DFT-r2SCAN predicts that LiGdScAl in F-43m, no. 216 has a net magnetic moment of 0.0 μB per atom.
DFT-PBE gives RaCaSn in Pnma, no. 62 a formation energy of -0.6 eV per atom.
DFT-r2SCAN gives SrMnPt2(CN)4 in C2/m, no. 12 a formation energy of -0.1 eV per atom.
DFT-r2SCAN predicts that LiRa2OsO6 in Fm-3m, no. 225 has a formation energy of -2.2 eV per atom.
r²SCAN+rVV10 gives Te2Se in P1, no. 1 a formation energy of 0.0 eV per atom.
DFT-r2SCAN gives Y2Sc5Cl10 in C2/m, no. 12 a largest atomic moment of 0.31 μB, a magnetisation of 0.02 T, a size of the spin polarisation at Fermi level of 37 % and a lead of parallel spins over the best other order of 10 meV per magnetic atom.
DFT-PBE predicts that Tm3Co4Ni3B2 in R3m, no. 160 has a volume of 13 Å³ per atom.
r²SCAN+rVV10 predicts that CsNO2 in P3121 has a calculated band gap of 3.0 eV.
r²SCAN+U predicts that ZnCrF4 in C2/m, no. 12 has a volume of 12 Å³ per atom.
G0W0 with spin-orbit coupling gives Rb2TeSe4 in Cmcm, no. 63 a calculated band gap of 1.8 eV.
DFT-r2SCAN predicts that La3MnGaSe7 in P6_3, no. 173 has a volume of 26 Å³ per atom. Experiment gives it a volume of 25.68 Å³/atom (293 K, diffraction).
r²SCAN+rVV10 predicts that caesium nickel chloride in P6_3/mmc, no. 194 has a density of 3.85 g/cm³, an energy above competing phases of -57 meV/atom and a cohesive energy of 3.61 eV/atom.
r²SCAN+rVV10 gives Na2CaZn3As4 in Imm2, no. 44 a density of 4.79 g/cm³, an energy above competing phases of 30 meV/atom and a cohesive energy of 2.81 eV/atom.
DFT-PBE predicts that Ni2MnF6 in P312, no. 149 has a density of 4.47 g/cm³, an energy above competing phases of 60 meV/atom and a cohesive energy of 4.15 eV/atom.
the learned potential PET-OMATPES, at its own relaxed structure and not DFT's predicts that Na3Mn2O5 in F222 has a volume, as a learned potential alone relaxes it of 11.82 Å³ per atom, a formation energy, as a learned potential alone relaxes it of -1.869 eV per atom and an energy above rivals, as a learned potential alone relaxes it of 173 meV per atom.
DFT-PBEsol gives RhTe3 in Pnnm a volume of 25 Å³ per atom.
DFT-PBE predicts that Ti2Rh in I4/mmm, no. 139 has a volume of 15 Å³ per atom.
r²SCANh gives CuGaGeS4 in P2, no. 3 a calculated least direct gap of 2.29 eV and a density of 3.91 g/cm³. As measured, CuGaGeS4 (tetragonal) has a density of 3.88 g/cm³ (calculated from lattice parameters, X-ray).
DFT-PBE gives Y2Ni2Sn in Immm a volume of 20 Å³ per atom.
DFT-r2SCAN predicts that rubidium fluoroborate in P4/nbm, no. 125 has a net magnetic moment of 0.0 μB per atom.
DFT-r2SCAN predicts that Rb3In2CrO6 in R-3m, no. 166 (remark: the magnetic order is undecided) has a net magnetic moment of 0.2 μB per atom.
DFT-r2SCAN gives MgZr2In7 in P4/mmm, no. 123 a calculated band gap of 0.0 eV.
DFT-HSE06 predicts that Tl4TeO5 in P1, no. 1 has a calculated least direct gap of 1.97 eV.
r²SCAN+D4 gives GeAsS in P3m1, no. 156 a density of 4.44 g/cm³ and a states at Fermi level of 0.066 per eV per atom.